Calculated properties

Compound & Symmetry & System & Functional & Remark & Result & expt. \\
\hline
19H-SiC & P3m1 & +3% uniaxial strain along [0001] & MACE-MPA-0 (machine-learned potential) & - & strain energy 14.88 meV atom⁻¹; uniaxial stress σ (positive in tension) 14.72 GPa & - \\
MoCrO$_{4}$ & Cmm2 & +2% uniaxial strain along [100], other dimensions held & PBE & - & magnetic moment per atom 0.00 μB/atom & - \\
SnGe$_{7}$SSe$_{7}$ & Pm & - & optB88-vdW & doubtful: it includes the strain energy of another functional's geometry & formation energy per atom -0.34 eV per atom & - \\
SiGe & R$\bar{3}$m & +1% biaxial strain in the (0001) plane & HSE06 & - & theoretical electronic band gap 0.95 eV & Si0.5Ge0.5 (alloy, amorphous): optical gap = 1.45 eV (film, hydrogenated a-Si,Ge:H, about 50 at.% Ge, glow discharge, Tauc plot) \\
Zn3CTe & Pmmm & - & LDA & - & unit-cell edge length a 3.339 angstrom; cell length b 3.815 angstrom; c-axis length 6.423 angstrom; density ρ 6.815 g cm⁻³; mean distance to the closest neighbouring atom 2.150 angstrom; shortest Te–neighbor distance in the first coordination shell 2.696 angstrom & - \\
WMo$_{3}$S$_{8}$ & Imm2 & -0.8% biaxial strain in the (010) plane & GFN1-xTB (tight binding) & doubtful: it relaxed to a cell whose proportions differ from the given one's by over 8% & cell volume per atom 17.3 Å3/atom & - \\
cubic CaTiO3 & Pm-3m & - & PBE & - & cell volume per atom 11.7 Å3/atom & CaTiO3 (Pnma): volume = 11.17 Å³/atom (298 K, diffraction) \\
Al$_{2}$Se$_{2}$Te & - & atomically thin sheet & revPBE & doubtful & work function Φ 4.60 eV & - \\
Al5P2As2Sb & Imm2 & - & HSE06+D3(BJ) & - & theoretical electronic band gap 1.56 eV & - \\
beta-tridymite silica & P6$_{3}$/mmc & +1.6% biaxial strain in the (10-10) plane, other dimensions held & r2SCAN & - & mean in-plane stress σ$_{∥}$ (positive = tensile) 5.401 GPa & - \\
La$_{2}$AlLuO$_{6}$ & Pm & +0.8% biaxial strain in the (001) plane & PBE & - & conduction-band effective mass 0.53 m0 & - \\
hcp Ir & P63/mmc & - & PBE & without LO-TO splitting & highest optical phonon frequency at Γ 199 cm⁻¹ & - \\
GeZr$_{3}$O$_{8}$ & Pmm2 & on the lattice of HfZr3O8 & LDA & - & mean distance to the closest neighbouring atom 1.964 angstrom; Ge-site bond length averaged over the 8 nearest neighbours 2.180 angstrom & - \\
NaLaZr$_{2}$O$_{6}$ & Cm & - & PBE0 & - & theoretical E$_{g}$^dir 6.158 eV & - \\
SnGe9 & R3m & - & PBE & - & formation energy per atom 0.02 eV per atom & - \\
CoAgCu & P3m1 & - & PET-OMat-S (machine-learned potential) & - & compression modulus 129 GPa & - \\